First-principles data

[DFT (PBEsol)] hafnium gallium antimonide (Hf₂GaSb₃) in P-4m2, No. 115, under 3 GPa: volume = 20.9 Å³/atom
[hybrid DFT (HSE06)] Ti2Fe3P2 in R3m: volume = 11.7 Å³/atom
[r2SCAN+D3(BJ)] In2Ga2As3P in C2: volume = 24.4 Å³/atom
[DFT (r2SCAN)] HfTi3Ta4Ge4 in I4mm: volume = 17.4 Å³/atom
[GFN1-xTB (tight binding)] ordered Ga₀.₈Al₀.₂P in I-4m2, No. 119: volume = 22.3 Å³/atom
[DFT (LDA)] HfZrMoGa in P4mm: volume = 17.5 Å³/atom
[DFT (LDA)] ordered AlSb₀.₇₅As₀.₂₅ in R-3m, No. 166: volume = 21.4 Å³/atom
[AM05] TiSn intermetallic in P6₃/mmc, No. 194: volume = 21.3 Å³/atom
[DFT (PBEsol)] K2OsO2Cl4 in I4/mmm: volume = 23.3 Å³/atom; vs lab value: volume 23.76 Å³/atom (diffraction)
[r2SCAN+rVV10] stannite-type Cu₂CdSnTe₄, +2.25% strain applied along the [100] axis: volume = 29.9 Å³/atom
[PET-MAD-S 1.6 (machine-learned potential)] In4As2NP in Cm: volume = 24.1 Å³/atom
[DFT (PBEsol)] KAlC2O6 in R-3: volume = 11.4 Å³/atom
[DFT (LDA)] In₃AlSbAs₃ in Pmm2, No. 25, under 2 GPa: volume = 26.8 Å³/atom
[DFT (PBEsol)] cesium ytterbium chloride (Cs₂YbCl₄) in I4/mmm, No. 139: volume = 34.4 Å³/atom
[DFT (PBEsol)] Ga₆SbAs₅ in Cm, No. 8: volume = 23.9 Å³/atom
[DFT (PBEsol)] FeRh₂In intermetallic in P4/mmm, No. 123, -4.5% strain applied along the [100] axis: volume = 14.5 Å³/atom
[optB86b-vdW] Rh₂In₂Sn intermetallic in P-3m1, No. 164: volume = 19.2 Å³/atom
[PET-OMAD-S (machine-learned potential)] rubidium gold chloride (Rb₃AuCl₂) in Immm, No. 71: volume = 36.9 Å³/atom
[PET-OMat-S (machine-learned potential)] SrCa₃Pb₆Ga₂ intermetallic in R3m, No. 160: volume = 30.7 Å³/atom
[DFT (r2SCAN)] Sn2GeSi5 in P3m1, +0.8% biaxial strain in the (0001) plane: volume = 24.2 Å³/atom
[MACE-MPA-0 (machine-learned potential)] indium scandium oxide (In₃ScO₆) in R-3, No. 148: volume = 13.3 Å³/atom
[DFT (PBEsol)] Zn₂Ge₂P₂SbAs in P1, No. 1: volume = 22.2 Å³/atom
[DFT (LDA)] Cd₂LaZn₃ intermetallic in P6/mmm, No. 191: volume = 19.1 Å³/atom
[DFT (LDA)] magnesium lead tin sulfide (MgPb₂SnS₄) in P2/m, No. 10, +1.2% strain applied along the [100] axis: volume = 22.7 Å³/atom